Calculated properties

[HISS] Ti3Ag (Pm-3n), -2% biaxial strain in the (001) plane: volume per atom = 16 A^3/atom [measured: unstrained Ti3Ag (P4/mmm): volume = 17.31 Å³/atom (diffraction)]
[LDA] antiperovskite Co3ZnN: mean density of states in a window of roughly ±0.4 eV centred on EF = 1.183 states/eV per atom, electron spin polarization in an energy window around EF = -20.09 %, maximum atom-resolved spin moment = 0.579 μ_B
[PBEsol] tetragonal Ni5GeSi (No. 123): volume per atom = 11 A^3/atom
[r2SCAN] Hg3Zn2Se2Te3 (Imm2) (remark: without LO-TO splitting): maximum zone-center phonon frequency (no LO-TO splitting) = 190 1/cm